Calculations on Sn<sub>4</sub>As<sub>3</sub> (space group No. 166) with OFR2 yield a lattice constant a of 4.079 Å and a lattice constant c of 35.912 Å. When it is measured, a = 4.087, c = 36.045 Å (X-ray diffraction).
Calculations on SiP2O7 (space group Pa-3) with r2SCAN0 yield a formation energy of -2.6 eV per atom.
With vdW-DF-cx, we obtain for monoclinic bismuth manganite (space group No. 15) a net magnetic moment of 0.8 μB per atom. When it is measured, the saturation moment per atom is 0.784 μB (monoclinic distorted perovskite, magnetization).
With RPBE, we obtain for Ni3Ti-type ZrPd<sub>3</sub> a formation energy of -0.8 eV per atom. Experimentally, it has a formation enthalpy of -338 kJ/mol.
With PBE0, we obtain for thallium gallium telluride (TlGaTe<sub>2</sub>) (space group No. 140) a calculated band gap of 1.6 eV. Experiment gives it a band gap of 0.84 eV (thermal gap from electrical transport).
With PBE+D3, we obtain for nine-layer rhombohedral barium ruthenate a lattice constant a of 5.739 Å and a lattice constant c of 21.692 Å. Measurements on it find a = 5.75, c = 21.6 Å (9R, ceramic).
Calculations on orthorhombic barium orthosilicate (space group No. 62) with optB86b-vdW yield a volume of 16 Å³ per atom. Experiment gives it a volume of 15.84 Å³/atom (diffraction).
With r2SCAN0, we obtain for ZrIrSn (space group No. 190) a volume of 19 Å³ per atom. As measured, ZrIrSn (P-62m) has a volume of 18.88 Å³/atom (diffraction).
With HSE06+D3, we obtain for perovskite rubidium manganese fluoride (space group No. 221) a lattice constant a of 4.221 Å. When it is measured, a = 4.25 Å.
Calculations on tetragonal spinel manganese(II,III) oxide with BLYP yield a volume of 12 Å³ per atom. As measured, it has a volume of 11.16 Å³/atom (diffraction).
Calculations on ScSI (space group No. 59) with r2SCAN0 yield a calculated band gap of 3.8 eV.
Calculations on cubic yttrium oxide (at the r2SCAN geometry) with HSE06 with spin-orbit coupling yield a calculated band gap of 5.7 eV. As measured, it has a band gap of 5.5 eV.
With optB88-vdW, we obtain for calcium iodide (CaI<sub>2</sub>) (space group No. 164) a lattice constant a of 4.470 Å and a lattice constant c of 6.966 Å. As measured, CaI2 (P-3m1) has a = 4.489, c = 6.974 Å.
With vdW-DF-cx, we obtain for marcasite-type iron diselenide (space group No. 58) a lattice constant a of 4.759 Å, a lattice constant b of 5.727 Å and a lattice constant c of 3.558 Å. When it is measured, a = 4.788, b = 5.778, c = 3.582 Å (198 K, diffraction, on the paper's own axes).
With BEEF-vdW, we obtain for orthorhombic lithium thiogallate a formation energy of -1.1 eV per atom.
Calculations on CsLiSO4 (space group Pnma) with rVV10 yield a formation energy of -2.0 eV per atom.